First-principles data

[DFT-PBEsol] Ti₄Zn (I4/mmm), +1.2% biaxial strain in the (100) plane: density of states within about 0.2 eV of the Fermi energy = 1.191 states/eV per atom, energy difference ΔE with respect to the unstrained lattice = 2.398 meV atom⁻¹, average in-plane stress (tensile positive) = 2.051 GPa
[rVV10+SOC] Ge₂SSeTe₂ (P3m1), on the lattice of Sn2SSeTe2: density of states within about 0.2 eV of the Fermi energy = 0.730 states/eV per atom
[DFT (LDA)] CaInAl (P6̄2m) (remark: doubtful): density of states within about 0.2 eV of the Fermi energy = 0.400 states/eV per atom
[M06-SX] SnGe3C2 (P3m1), at 7.5 GPa: density of states within about 0.2 eV of the Fermi energy = 0.105 states/eV per atom
[TASK] ScGe₂BiSe₅ (P3m1): density of states within about 0.2 eV of the Fermi energy = 0.179 states/eV per atom
[hybrid DFT (HSE06)] Y₂InAl (Amm2), on the lattice of Y2InSn: density of states within about 0.2 eV of the Fermi energy = 0.688 states/eV per atom
[WC] AgCuIn₂ (Amm2): density of states within about 0.2 eV of the Fermi energy = 0.299 states/eV per atom
[SCAN] MgYPt2Si2 (P-3m1): density of states within about 0.2 eV of the Fermi energy = 0.341 states/eV per atom
[SCAN] RuCuIr₂ (Fm3̄m): density of states within about 0.2 eV of the Fermi energy = 1.462 states/eV per atom, average v_F = 2.144 10⁵ m/s, maximum site-projected spin moment = 0.000 Bohr magnetons
[hybrid DFT (HSE06)] MgCeSn (I4/mmm), +3% biaxial strain in the (100) plane: density of states within about 0.2 eV of the Fermi energy = 0.310 states/eV per atom, spin polarisation in the vicinity of the Fermi level = 18.75 %, maximum site-projected spin moment = 1.054 Bohr magnetons, energy difference ΔE with respect to the unstrained lattice = 14.75 meV atom⁻¹, average in-plane stress (tensile positive) = 2.740 GPa [experiment: unstrained MgCeSn (Pnma): ordered moment 1.45 μB (for Ce, 2 K, neutron powder diffraction)]
[vdW-DF3-opt1] Sr2AuCu (R3m): density of states within about 0.2 eV of the Fermi energy = 0.571 states/eV per atom
[r2SCAN+SOC] BaRh₃B₂ (P6/mmm), -2% biaxial strain in the (0001) plane: density of states within about 0.2 eV of the Fermi energy = 0.373 states/eV per atom, energy difference ΔE with respect to the unstrained lattice = 14.40 meV atom⁻¹, average in-plane stress (tensile positive) = -8.172 GPa
[rVV10] Ga₂BiSbSe₄Te₂ (Cm): density of states within about 0.2 eV of the Fermi energy = 0.093 states/eV per atom
[DFT-PBEsol] AgTaPt₂ (Pmm2): density of states within about 0.2 eV of the Fermi energy = 0.567 states/eV per atom, average v_F = 5.284 10⁵ m/s, Hill-averaged shear modulus G_H = 77.37 GPa, Young's modulus (Voigt–Reuss–Hill average) = 209.3 GPa, Drude plasma energy ħω_p averaged over directions = 5.545 eV, direction-averaged resistivity scaling figure of merit (ρ_0λ) = 9.778 10⁻¹⁶ Ω m²
[HISS] Mg3TiRh4 (P4/mmm): density of states within about 0.2 eV of the Fermi energy = 0.277 states/eV per atom
[WC] Li₂AgSn (Fm3̄m), on the lattice of Rh2AgSn: density of states within about 0.2 eV of the Fermi energy = 0.273 states/eV per atom, average v_F = 11.10 10⁵ m/s